Relaxed structures from a DFT study of F on S's site in Sb2S3 (Pnma)

They can include metastable forms and reference structures, such as a clean host or a free molecule. Learned potentials proposed many of the starting structures, and made any amorphous part.

A periodic cell (FS35Sb24, charge +1), relaxed in HSE06:
60
Lattice="0 0 -11.2231 0 -11.4668 0 -11.522 0 0" pbc="T T T"
Sb -9.571 -6.961 -10.622
Sb -1.857 -6.895 -10.452
Sb -5.779 -6.843 -10.379
S -9.615 -1.423 -10.154
S -1.942 -1.417 -10.158
S -5.763 -1.406 -10.148
S -5.686 -9.197 -9.673
S -9.595 -9.155 -9.539
S -1.96 -9.158 -9.527
Sb -7.697 -2.488 -8.894
Sb -3.847 -2.487 -8.903
Sb -0.013 -2.462 -8.883
S -7.627 -6.301 -8.77
S -0.003 -6.262 -8.79
S -3.869 -6.272 -8.723
Sb -0.001 -8.265 -7.351
S -7.692 -0.541 -7.337
S -3.839 -0.536 -7.323
S -0.011 -0.507 -7.332
Sb -7.649 -8.291 -7.174
Sb -3.819 -8.266 -7.181
S -9.6 -3.433 -6.612
S -5.759 -3.432 -6.594
S -1.907 -3.413 -6.585
S -9.585 -7.22 -6.035
S -1.881 -7.246 -5.994
S -5.762 -7.18 -5.93
Sb -9.609 -1.207 -5.622
Sb -5.78 -1.202 -5.599
Sb -1.952 -1.185 -5.608
Sb -7.654 -4.548 -4.857
Sb -3.832 -4.544 -4.871
Sb -11.509 -4.558 -4.843
S -7.704 -10.024 -4.597
S -3.927 -9.935 -4.508
F -10.992 -9.9 -4.41
S -7.686 -2.312 -3.875
S -3.833 -2.309 -3.882
S -11.515 -2.337 -3.849
Sb -9.595 -8.975 -3.337
Sb -5.857 -8.898 -3.332
S -9.581 -5.216 -3.121
S -5.744 -5.187 -3.132
S -1.919 -5.218 -3.128
Sb -2.155 -8.924 -3.045
S -1.844 -11.016 -1.824
S -9.637 -10.945 -1.799
S -5.818 -10.919 -1.805
Sb -9.586 -3.241 -1.598
Sb -5.741 -3.224 -1.581
Sb -1.899 -3.245 -1.587
S -3.735 -8.132 -1.238
S -7.734 -8.046 -1.053
S -0.006 -8.031 -0.981
S -11.503 -4.296 -0.316
S -7.647 -4.289 -0.318
S -3.826 -4.284 -0.316
Sb -7.701 -10.304 -0.079
Sb -3.906 -10.342 -0.076
Sb -11.512 -10.303 -0.027

A periodic cell (FS35Sb24, net moment 1 μB), relaxed in HSE06:
60
Lattice="0 0 -11.2231 0 -11.4668 0 -11.522 0 0" pbc="T T T"
Sb -7.657 -10.27 -11.22
Sb -9.598 -6.931 -10.525
Sb -5.77 -6.899 -10.469
Sb -1.909 -6.925 -10.521
S -9.615 -1.434 -10.128
S -5.78 -1.431 -10.13
S -1.936 -1.431 -10.136
S -5.692 -9.169 -9.532
S -9.583 -9.137 -9.471
S -1.896 -9.144 -9.5
Sb -7.696 -2.517 -8.888
Sb -3.849 -2.51 -8.889
Sb -0.015 -2.49 -8.874
S -11.517 -6.252 -8.758
S -3.822 -6.257 -8.753
S -7.625 -6.269 -8.747
Sb -11.5 -8.23 -7.31
S -7.688 -0.556 -7.326
S -3.841 -0.548 -7.339
S -0.009 -0.529 -7.322
Sb -7.64 -8.231 -7.203
Sb -3.812 -8.22 -7.225
S -9.599 -3.419 -6.576
S -5.749 -3.443 -6.583
S -1.915 -3.45 -6.585
S -9.573 -7.202 -5.978
S -5.722 -7.163 -5.931
S -1.878 -7.215 -5.943
Sb -9.576 -1.191 -5.599
Sb -5.749 -1.206 -5.602
Sb -1.919 -1.204 -5.619
Sb -11.512 -4.555 -4.827
Sb -7.666 -4.557 -4.839
Sb -3.831 -4.554 -4.85
F -0.871 -10.096 -4.673
S -7.629 -10.015 -4.552
S -3.955 -10.01 -4.535
S -7.684 -2.306 -3.874
S -3.846 -2.324 -3.854
S -11.516 -2.321 -3.844
Sb -9.546 -9.012 -3.357
Sb -1.98 -9.035 -3.412
Sb -5.795 -8.897 -3.281
S -9.582 -5.201 -3.103
S -5.76 -5.184 -3.108
S -1.91 -5.197 -3.106
S -1.852 -10.952 -1.8
S -9.561 -10.929 -1.758
S -5.766 -10.888 -1.734
Sb -9.58 -3.224 -1.573
Sb -5.736 -3.211 -1.573
Sb -1.894 -3.211 -1.59
S -3.774 -8.039 -1.051
S -11.471 -8.005 -0.986
S -7.672 -8.018 -0.961
S -11.498 -4.277 -0.313
S -7.651 -4.282 -0.306
S -3.818 -4.271 -0.32
Sb -11.494 -10.274 -0.074
Sb -3.827 -10.257 -0.038

A periodic cell (FS35Sb24, charge -1), relaxed in HSE06 with forces of up to 0.12 eV/Å left:
60
Lattice="0 0 -11.2231 0 -11.4668 0 -11.522 0 0" pbc="T T T"
Sb -9.491 -6.892 -10.41
Sb -5.683 -6.927 -10.402
Sb -1.95 -6.897 -10.374
S -1.954 -1.464 -10.156
S -5.792 -1.454 -10.148
S -9.623 -1.444 -10.149
S -5.653 -9.204 -9.467
S -9.537 -9.111 -9.39
S -1.876 -9.137 -9.421
Sb -7.704 -2.517 -8.891
Sb -3.87 -2.546 -8.908
Sb -0.024 -2.512 -8.907
S -11.484 -6.223 -8.676
S -7.59 -6.28 -8.644
S -3.797 -6.296 -8.617
S -3.847 -0.564 -7.38
S -0.017 -0.556 -7.364
S -7.686 -0.544 -7.353
Sb -11.473 -8.246 -7.314
Sb -7.659 -8.278 -7.125
Sb -3.794 -8.342 -7.053
S -1.927 -3.483 -6.626
S -9.6 -3.408 -6.592
S -5.752 -3.414 -6.594
S -1.809 -7.261 -5.88
S -9.574 -7.211 -5.917
S -5.718 -7.176 -5.883
Sb -1.901 -1.223 -5.664
Sb -9.527 -1.171 -5.615
Sb -5.686 -1.135 -5.601
F -0.964 -10.278 -4.966
Sb -3.89 -4.551 -4.89
Sb -0.026 -4.552 -4.85
Sb -7.698 -4.532 -4.882
S -4.036 -10.038 -4.638
S -7.844 -9.993 -4.535
S -7.698 -2.29 -3.894
S -3.866 -2.323 -3.88
S -0.01 -2.317 -3.866
Sb -1.366 -9.009 -3.484
Sb -5.838 -8.947 -3.462
Sb -9.759 -8.749 -3.169
S -9.597 -5.176 -3.128
S -5.782 -5.175 -3.135
S -1.924 -5.195 -3.136
S -1.719 -10.893 -1.817
S -5.754 -10.868 -1.739
S -9.59 -10.81 -1.75
Sb -9.581 -3.211 -1.591
Sb -5.74 -3.218 -1.59
Sb -1.891 -3.219 -1.613
S -3.769 -7.942 -0.96
S -11.446 -7.973 -0.882
S -7.606 -7.952 -0.86
S -11.497 -4.275 -0.343
S -7.661 -4.289 -0.328
S -3.824 -4.285 -0.342
Sb -3.802 -10.2 -0.104
Sb -11.462 -10.277 -0.04
Sb -7.604 -10.227 -0.001

A periodic cell (FS35Sb24, charge +1), relaxed in DD-RSH-CAM with forces of up to 0.12 eV/Å left:
60
Lattice="0 0 -11.2231 0 -11.4668 0 -11.522 0 0" pbc="T T T"
Sb -9.571 -6.959 -10.622
Sb -1.858 -6.894 -10.454
Sb -5.781 -6.842 -10.381
S -9.616 -1.422 -10.158
S -5.765 -1.404 -10.152
S -1.943 -1.416 -10.161
S -5.688 -9.201 -9.674
S -9.595 -9.157 -9.538
S -1.962 -9.161 -9.526
Sb -7.698 -2.49 -8.895
Sb -3.848 -2.489 -8.904
Sb -0.014 -2.466 -8.884
S -7.629 -6.299 -8.767
S -0.002 -6.26 -8.789
S -3.872 -6.271 -8.722
Sb 0 -8.267 -7.353
S -7.693 -0.539 -7.338
S -3.84 -0.534 -7.325
S -0.012 -0.507 -7.333
Sb -7.649 -8.295 -7.171
Sb -3.819 -8.268 -7.179
S -9.6 -3.434 -6.611
S -5.758 -3.434 -6.594
S -1.906 -3.416 -6.585
S -9.588 -7.22 -6.031
S -1.879 -7.245 -5.992
S -5.762 -7.178 -5.926
Sb -9.609 -1.204 -5.62
Sb -5.78 -1.2 -5.598
Sb -1.953 -1.184 -5.607
Sb -7.654 -4.549 -4.858
Sb -3.832 -4.546 -4.873
Sb -11.509 -4.56 -4.844
S -7.706 -10.027 -4.601
S -3.927 -9.936 -4.512
F -10.973 -9.887 -4.402
S -7.687 -2.31 -3.873
S -3.834 -2.307 -3.88
S -11.516 -2.335 -3.848
Sb -9.598 -8.975 -3.34
Sb -5.858 -8.894 -3.333
S -9.581 -5.217 -3.12
S -5.744 -5.188 -3.131
S -1.919 -5.219 -3.127
Sb -2.15 -8.927 -3.047
S -1.845 -11.024 -1.825
S -9.638 -10.949 -1.802
S -5.819 -10.922 -1.809
Sb -9.585 -3.239 -1.596
Sb -5.741 -3.221 -1.579
Sb -1.899 -3.242 -1.586
S -3.736 -8.129 -1.243
S -7.734 -8.044 -1.056
S -0.006 -8.029 -0.981
S -11.502 -4.297 -0.312
S -7.645 -4.29 -0.313
S -3.826 -4.285 -0.312
Sb -7.702 -10.306 -0.08
Sb -3.906 -10.343 -0.079
Sb -11.514 -10.306 -0.026

A periodic cell (FS35Sb24, net moment 1 μB), relaxed in DD-RSH-CAM:
60
Lattice="0 0 -11.2231 0 -11.4668 0 -11.522 0 0" pbc="T T T"
Sb -7.656 -10.272 -11.22
Sb -9.597 -6.929 -10.525
Sb -5.769 -6.898 -10.473
Sb -1.908 -6.923 -10.523
S -9.617 -1.433 -10.131
S -5.781 -1.429 -10.134
S -1.937 -1.429 -10.139
S -5.692 -9.172 -9.533
S -9.581 -9.139 -9.47
S -1.895 -9.147 -9.499
Sb -7.696 -2.52 -8.889
Sb -3.85 -2.513 -8.89
Sb -0.017 -2.492 -8.874
S -11.517 -6.25 -8.757
S -3.822 -6.255 -8.753
S -7.624 -6.268 -8.745
Sb -11.5 -8.235 -7.312
S -7.688 -0.555 -7.327
S -3.842 -0.547 -7.34
S -0.009 -0.527 -7.322
Sb -7.64 -8.234 -7.201
Sb -3.812 -8.224 -7.225
S -9.599 -3.422 -6.576
S -5.749 -3.445 -6.584
S -1.914 -3.448 -6.584
S -9.574 -7.204 -5.972
S -5.721 -7.162 -5.926
S -1.876 -7.219 -5.939
Sb -9.577 -1.189 -5.597
Sb -5.75 -1.204 -5.6
Sb -1.918 -1.199 -5.616
Sb -3.831 -4.555 -4.85
Sb -11.512 -4.556 -4.828
Sb -7.665 -4.558 -4.84
F -0.889 -10.09 -4.668
S -7.633 -10.014 -4.553
S -3.955 -10.013 -4.541
S -7.684 -2.304 -3.873
S -3.846 -2.321 -3.853
S -11.516 -2.318 -3.842
Sb -9.548 -9.008 -3.353
Sb -1.974 -9.039 -3.421
Sb -5.793 -8.894 -3.283
S -9.582 -5.203 -3.101
S -5.759 -5.185 -3.106
S -1.91 -5.197 -3.104
S -1.849 -10.957 -1.803
S -9.561 -10.933 -1.761
S -5.766 -10.89 -1.737
Sb -9.579 -3.221 -1.571
Sb -5.735 -3.207 -1.572
Sb -1.893 -3.207 -1.589
S -3.773 -8.037 -1.054
S -11.469 -8.003 -0.985
S -7.674 -8.016 -0.968
S -11.497 -4.278 -0.309
S -7.649 -4.284 -0.303
S -3.816 -4.272 -0.316
Sb -11.493 -10.276 -0.072
Sb -3.826 -10.258 -0.039

A periodic cell (FS35Sb24, charge -1), relaxed in DD-RSH-CAM:
60
Lattice="0 0 -11.2231 0 -11.4668 0 -11.522 0 0" pbc="T T T"
Sb -9.492 -6.89 -10.411
Sb -5.683 -6.925 -10.404
Sb -1.947 -6.895 -10.377
S -5.793 -1.452 -10.152
S -1.954 -1.461 -10.159
S -9.625 -1.44 -10.152
S -5.654 -9.206 -9.466
S -9.537 -9.113 -9.39
S -1.873 -9.14 -9.421
Sb -7.705 -2.52 -8.893
Sb -3.87 -2.549 -8.909
Sb -0.026 -2.511 -8.906
S -11.483 -6.223 -8.674
S -7.591 -6.279 -8.643
S -3.797 -6.295 -8.616
S -3.846 -0.561 -7.381
S -7.686 -0.543 -7.355
S -0.016 -0.55 -7.363
Sb -11.472 -8.252 -7.315
Sb -7.658 -8.281 -7.124
Sb -3.795 -8.347 -7.055
S -1.925 -3.477 -6.623
S -9.6 -3.408 -6.593
S -5.752 -3.417 -6.596
S -1.805 -7.267 -5.875
S -9.574 -7.21 -5.915
S -5.717 -7.176 -5.879
Sb -1.9 -1.214 -5.66
Sb -9.528 -1.169 -5.613
Sb -5.687 -1.134 -5.601
F -0.98 -10.274 -4.956
Sb -3.888 -4.551 -4.891
Sb -0.026 -4.552 -4.85
Sb -7.697 -4.533 -4.883
S -4.038 -10.042 -4.644
S -7.84 -9.994 -4.537
S -7.698 -2.288 -3.893
S -3.865 -2.321 -3.878
S -0.009 -2.313 -3.863
Sb -1.381 -9.015 -3.495
Sb -5.836 -8.942 -3.46
Sb -9.756 -8.748 -3.173
S -9.596 -5.178 -3.127
S -5.781 -5.176 -3.134
S -1.924 -5.197 -3.135
S -1.721 -10.9 -1.819
S -9.588 -10.814 -1.754
S -5.752 -10.871 -1.74
Sb -9.58 -3.208 -1.589
Sb -5.739 -3.215 -1.589
Sb -1.89 -3.215 -1.612
S -3.769 -7.941 -0.958
S -11.446 -7.971 -0.885
S -7.607 -7.95 -0.864
S -11.496 -4.277 -0.339
S -7.659 -4.292 -0.325
S -3.823 -4.286 -0.338
Sb -3.801 -10.202 -0.101
Sb -11.461 -10.277 -0.042
Sb -7.604 -10.229 0
